First-principles data

compound & symmetry & functional & isotropic aggregate V$_P$ [km s⁻¹] & transverse acoustic velocity v$_T$ in polycrystalline form [km s⁻¹] & Debye temperature derived from elastic moduli [K] & measured \\
\hline
cubic TiTaNb$_2$ & Fm$\bar{3}$m, #225 & PET-OMAD-S (machine-learned potential) & 4.063 & 1.383 & 181.3 & - \\
InNbCu4 & F-43m & PET-OMat-S (machine-learned potential) & 4.468 & 2.013 & 277.9 & - \\
monoclinic LaY$_2$Tl$_3$S$_3$TeSe$_2$ & Cm, #8 & DFT-PBEsol & 3.293 & 1.819 & 197.8 & - \\
Mg2Ge2PBiAs2 & C2 & DFT-PBEsol & 4.105 & 2.121 & 239.2 & - \\
cubic AgICl$_6$ & Fm$\bar{3}$m, #225 & SevenNet-0 (machine-learned potential) & 3.383 & 0.917 & 94.93 & - \\
cubic YCu$_4$In & F$\bar{4}$3m, #216 & PET-OMAD-S (machine-learned potential) & 4.487 & 2.454 & 329.6 & Debye temperature 330 K (calorimetric, relaxation calorimetry) \\
cubic Hf$_3$ZrC$_4$ & Pm$\bar{3}$m, #221 & DFT-PBEsol & 6.639 & 4.060 & 577.6 & - \\
rhombohedral Y$_3$Se$_2$SF$_3$ & R32, #155 & DFT-PBEsol & 5.565 & 3.014 & 387.2 & - \\